Calculated properties

Experimentally, HgSe (F-43m) has a volume of 28.15 Å³/atom (diffraction). zinc-blende mercuric selenide (F-43m) was studied in r²SCAN, where its volume equals 29.7 Å³/atom.
The (110) surface of TiPd2Zn (P4/mmm) (6.8 Å film) was studied in GGA-PBE, where its work function equals 4.10 eV.
Within revPBE+D3, a sheet of ordered Al0.25Ga0.75Te0.5Se0.25S0.25 (remark: doubtful) is found to have an electron affinity of 3.65 eV.
Within PET-MAD-S 1.6 (machine-learned potential), the (010) SnSi2 surface (Imm2) (d_slab = 18.6 Å, hydrogen termination) is found to have a surface energy relative to the bulk and H2 molecules of 0.410 J/m².
Ni_{Co} (next to 4 Co, 4 Rh and 4 Ti) in Ti2Rh3Co3 (P-4m2) (Ni doping level: 16.7%) was studied in GGA-PBE, where its density of states within about 0.4 eV of the Fermi level equals 1.136 states/eV per atom and its spin polarisation near the Fermi level equals -16.21 %.
Within AM05, the (100) surface of SnSiGe2 (C2/m) (20.5 Å film, hydrogen-capped) is found to have an ionization energy of 4.19 eV.
Within LDA, a sheet of ordered WS1.5Se0.5 (Pmn21) (3 ML) (remark: doubtful) is found to have an ionization energy of 5.67 eV.
Within r2SCAN+rVV10, the (100) face of titanium monoaluminide (TiAl) (P4/nmm) (5.6 Å thick film) is found to have a work function of 3.64 eV.
The (001) surface of ReSTe (F-43m) (10.2 Å film) was studied in r²SCAN, where its work function equals 4.74 eV.
α-Sn (Fd-3m) was studied in LDA (remark: doubtful), where its density of states within about 0.2 eV of the Fermi level equals 0.067 states/eV per atom.
Within r²SCAN, P_{C} (site 2 of 2) in TaNbC (Cm) (P doping level: 11.1%) is found to have a lattice constant a of 5.482 Å, a lattice constant b of 9.494 Å, a lattice constant c of 4.977 Å, a mean distance from the doped site to its 6 nearest neighbours of 2.368 Å and a change in volume per atom of 3.272 %.
Within GGA-PBEsol, a neutral Al vacancy in LuReNiAl (F-43m) (32-atom cell) is found to have a mean outward shift of the defect site's first shell of neighbours of -0.014 Å and a largest shift of a host atom of 0.041 Å.
Within LDA (VWN), ordered Sn0.5Ge0.5Se (Pmc21) is found to have a calculated smallest direct gap of 0.843 eV.
P_{Se} (2-fold site) in antimony(III) selenide (Sb2Se3) (Pnma) (1/24 substitution) was studied in PBE+D3(BJ), where its substitution energy equals 1.46 eV.
Within GGA-PBE, neutral V_{Mo} (site 1 of 2) in delta-molybdenum mononitride (P63mc) (32-atom host supercell) is found to have a density of states within about 0.4 eV of the Fermi level of 0.428 states/eV per atom.
Within GGA-PBEsol, FeTi2P2Cl2 (P1) (remark: doubtful: a missing or small moment may come from starting with too little spin, or none) is found to have a density of states within about 0.4 eV of the Fermi level of 0.743 states/eV per atom.
Within r²SCAN, the (110) zinc-blende gadolinium(II) oxide surface (7.6 Å thick film) (remark: not the ground state; doubtful: it includes the strain energy of another functional's geometry) is found to have a surface energy of 0.75 J/m2.
WTiO4 (P-421m) was studied in GGA-PBEsol, where its density of states within about 0.4 eV of the Fermi level equals 0.499 states/eV per atom.
Within GGA-PBEsol, neutral Co_{Si} (next to 4 Ni) in CoNi3Si8 (Pmmm) (24-atom host supercell) is found to have a mean outward shift of the defect site's first shell of neighbours of 0.147 Å and a largest shift of a host atom of 0.235 Å.
In the lab, Ge (Fd-3m) shows a volume of 22.64 Å³/atom (298 K, diffraction). Within GGA-PBEsol, 4H-germanium (P63/mmc) is found to have a volume of 23.0 Å³/atom.
Within Stillinger-Weber (force field), Zn2Cd4Se3Te3 (Cm) is found to have a bulk modulus of 55 GPa.
PrZn3Si2 (P6/mmm) was studied in GGA-PBEsol, where its density of states within about 0.4 eV of the Fermi level equals 1.329 states/eV per atom, its spin polarisation near the Fermi level equals 63.24 % and its largest spin moment on one atom equals 2.034 μB.
Measurements on MoP (P-6m2) find a volume of 14.35 Å³/atom (diffraction). Within SevenNet-0 (machine-learned potential), MoP (P-6m2) is found to have a volume of 14.6 Å³/atom.
Neutral N_{i} in ordered Ta0.5Nb0.5N (Imm2) (pure-element reservoirs, 32-atom supercell) was studied in r2SCAN+rVV10 (remark: doubtful: it includes the strain energy of another functional's geometry), where its defect formation energy equals 4.23 eV.
Sn2Ge5C (Pm) was studied in PET-OMAD-S (machine-learned potential), where its highest zone-centre vibration of the computed cell equals 620.3 cm⁻¹.
Within MACE-MPA-0 (machine-learned potential), the (110) delta′-dititanium nitride surface (7.3 Å thick film) is found to have a surface energy of 2.49 J/m2.
Within GGA-PBE, a sheet of Ga6SeS5 is found to have a mean distance to the nearest neighbour of 2.371 Å, a height between the outermost atoms of 5.075 Å, a lattice constant a of 3.677 Å, a lattice constant b of 21.83 Å, a mean distance from Se to its 3 nearest neighbours of 2.495 Å and a mean distance from S to its 3 nearest neighbours of 2.372 Å.
the (010) CsGaSe3 surface (P21/c) (6.4 Å thick film) was studied in LDA, where its ionization energy equals 4.53 eV.
Within optB88-vdW, Al_{Pb} in ordered PbHf0.5Ti0.5O3 (P4mm) (1/8 substitution) (remark: doubtful: it includes the strain energy of another functional's geometry) is found to have a substitution energy of -0.58 eV.
SbAsO4 (P21/m) was studied in HSE06@PBE, where its calculated band gap equals 4.61 eV.
Neutral V_{S} in ordered InSe0.75S0.25 (P3m1) (32-atom host supercell) was studied in PBE+D3(BJ), where its calculated widest gap near the Fermi level equals 0.442 eV and its calculated gap between filled and empty levels equals 0.442 eV.
Within GGA-PBE, the (110) ordered CuIn0.5Al1.5 surface (Fmm2) (4.4 Å thick film) (remark: doubtful) is found to have a density of states within about 0.2 eV of the Fermi level of 0.409 states/eV per atom.